Calculated properties

1. ZnCd5Se3S3 in Pm: HLE17 directionally averaged hole effective mass (harmonic mean) 0.461 m_e
2. ordered Sc$_{0.5}$Al$_{0.5}$N in No. 26, Hg-for-Al substitution ($\mathrm{Hg_{Al}}$), 1 out of 8: DFT (r2SCAN) (remark: doubtful: it includes the strain energy of another functional's geometry) ΔE$_{sub}$ 6.45 eV
3. ZnAl$_{2}$Se$_{4}$ in No. 111, neutral Al vacancy ($\mathrm{V_{Al}}$), 56-atom supercell: DFT (LDA) calculated largest energy gap near the Fermi level 0.514 eV, calculated energy gap between occupied and unoccupied states 0.406 eV; vs experiment: undoped ZnAl2Se4 (I-4): band gap 3.52 eV (13 K, optical energy gap)
4. Ta3Al2C in P4132, Ga substituting for Al, 1 in 8: PET-OMat-S (machine-learned potential) ΔE$_{sub}$ 0.16 eV
5. Ca3Ni2Zn2Sb4 in P-3m1, Cu substituting for Zn, 1 in 6: DFT (r2SCAN) electronic DOS in a window of about ±0.4 eV centered on the Fermi energy 0.543 states/eV per atom
6. Sc$_{3}$InAl$_{2}$N$_{6}$ in No. 164, neutral Al vacancy ($\mathrm{V_{Al}}$), 48-atom supercell, referenced to the pure elements: vdW-DF-cx (remark: doubtful: it includes the strain energy of another functional's geometry) formation energy E$_{f}$ 8.00 eV
7. Hf$_{2}$ZrNbN$_{3}$ in No. 160: PET-OMat-S (machine-learned potential) volume 13.3 Å³/atom
8. CuAl2-type Cr$_{2}$B (101), film thickness 6.5 Å: DFT (r2SCAN) surface energy per unit area 3.67 J m⁻²
9. LaPd2Ga in R-3m, Zn substituting for Ga, 1 in 8: DFT (r2SCAN) lattice parameter a 4.412 Å, lattice parameter c 14.73 Å, average distance from the dopant site to its 6 nearest neighbors 2.630 Å, per-atom volume change ΔV/V$_{0}$ -0.164 %
10. TaFe$_{2}$Sn in No. 225, Sb-for-Sn substitution ($\mathrm{Sb_{Sn}}$), 1 out of 8: DFT-PBEsol (remark: not the ground state) electronic DOS in a window of about ±0.4 eV centered on the Fermi energy 0.673 states/eV per atom, spin polarization near the Fermi level 59.48 %, total magnetization of the cell 9.066 μB, max. atomic spin moment m$_{s}$ 0.869 μB
11. CoAl$_{4}$ in No. 139: r2SCAN+SOC electronic DOS in a window of about ±0.4 eV centered on the Fermi energy 0.407 states/eV per atom
12. Ti3Zn2Ga in C2/m, Al substituting for Ga, 1 in 6: DFT (LDA) electronic DOS in a window of about ±0.4 eV centered on the Fermi energy 0.913 states/eV per atom